Calculated properties

Mg₂O₂S₂Zr in Cm / r²SCAN / calculated bandgap energy 2.63 eV
RbRhO2 in R-3m / r²SCAN / calculated bandgap energy 1.66 eV
H₂IK in Pmmn / r2SCAN+D3(BJ) / calculated bandgap energy 4.93 eV
Ba₃S₂Se in P3̄m1 / PET-OMAD-S (machine-learned potential) (remark: without LO-TO splitting) / highest-frequency Γ mode without LO–TO splitting 224 cm^-1
Mg2LiNi in P4/mmm, on the lattice of Mg2PdNi / HSE06 / density of electronic states g(E) within roughly 0.2 eV on either side of the Fermi level 0.375 states/eV per atom / DOS spin polarization near EF -4.04 % / maximum site-projected spin moment 0.104 μ_B
AuInTe₂ in I4̄2d / MACE-MPA-0 (machine-learned potential) / lowest Γ-point phonon frequency excluding acoustic modes (imaginary reported as negative) 21.42 cm^-1
CuIrTa in Imm2 / GGA-PBEsol (remark: without LO-TO splitting) / highest-frequency Γ mode without LO–TO splitting 226 cm^-1
RuSn₂ in I4/mcm, (100) biaxial strain, ε = +1.6% / GGA-PBEsol / density of electronic states g(E) within roughly 0.2 eV on either side of the Fermi level 0.636 states/eV per atom / E(ε) − E(0) 7.202 meV per atom / average in-plane stress (tensile positive) 3.625 GPa
Ru₂VZn in P4/mmm, at 4 GPa / r2SCAN+SOC / density of electronic states g(E) within roughly 0.2 eV on either side of the Fermi level 0.630 states/eV per atom / mean carrier speed at the Fermi energy 3.674 10⁵ m/s
AuGaSTe in I212121 / PET-OMAD-S (machine-learned potential) / formation enthalpy -0.22 eV per atom
HfIn₆Sc₄Ti in I4/mmm, (001) biaxial strain, ε = +0.75% / PBEsol+DMFT / maximum long-time d-shell magnetic moment in the paramagnetic phase 0.504 μ_B / highest instantaneous on-site magnetic moment of the d electrons 1.685 μ_B / quasiparticle mass renormalisation 1.090
HgSe₂Te₃Zn₄ in R3m / LDA (remark: doubtful: it includes the strain energy of another functional's geometry) / formation enthalpy -0.36 eV per atom
SSnTe in C2/m, (100) biaxial strain, ε = +0.8% / HSE06 / density of electronic states g(E) within roughly 0.2 eV on either side of the Fermi level 0.109 states/eV per atom
Hf₂Mo₂V in R3̄m, uniaxial strain ε = +1.2% along [112̄0] / AM05 / calculated bandgap energy 0.00 eV
AlCu₂Ta in Cmmm / LDA / density of electronic states g(E) within roughly 0.4 eV on either side of the Fermi level 0.510 states/eV per atom
Bi₂O₆Sr in P3̄1m, at 6 GPa / MACE-MPA-0 (machine-learned potential) / mean atomic volume 15.5 A^3/atom [experimental value: Bi2O6Sr (P-31m) at ambient pressure: volume = 15.77 Å³/atom (diffraction)]
Be4Se3O in P-43m / LDA / compression modulus 103 GPa
hcp Rh in P63/mmc, at 12 GPa / MEAM (force field) / mean atomic volume 13.2 A^3/atom [experimental value: Rh (Fm-3m) at ambient pressure: volume = 13.75 Å³/atom (diffraction)]
Al₄BiInSb₄ in Cm / GGA-PBEsol (remark: doubtful) / εs 15.6
ReNb2S2Se4 in P3m1 / rVV10 / magnetic moment per atom 0.08 Bohr magnetons per atom
TiNbAu in P4/nmm / GGA-PBEsol / lowest Γ-point phonon frequency excluding acoustic modes (imaginary reported as negative) 82.93 cm^-1
AlB₂InP₄ in Pmm2 / evGW@r2SCAN / calculated Eg^dir 1.395 eV
CuNbRh in I4mm / GGA-PBEsol (remark: without LO-TO splitting) / highest-frequency Γ mode without LO–TO splitting 237 cm^-1
GaAl2B2N5 in Cm, +5.4% shear strain between [001] and [010] / HSE06 / lowest Γ-point phonon frequency excluding acoustic modes (imaginary reported as negative) 181.0 cm^-1